DFT results

| compound | symmetry | theory | remark | spin magnetic moment of Cu [Bohr magnetons] | experiment |
|---|---|---|---|---|---|
| Cs2CuCl4 | Pnma | revPBE+D3 | - | 0.51 | - |
| BaSm2CuO5 | Pnma | r2SCAN+D3 | 4f moments left out | 0.63 | - |
| monoclinic copper oxysulfate (Cu2O(SO4)) | C2/m | DFT-r2SCAN | - | 0.65 | ordered moment 0.86 μB (monoclinic dolerophanite, for Cu, 1.5 K, neutron powder diffraction) |
| chalcocyanite (copper(II) sulfate) | - | PBE0 | - | 0.80 | ordered moment 0.83 μB (for Cu, 4.2 K) |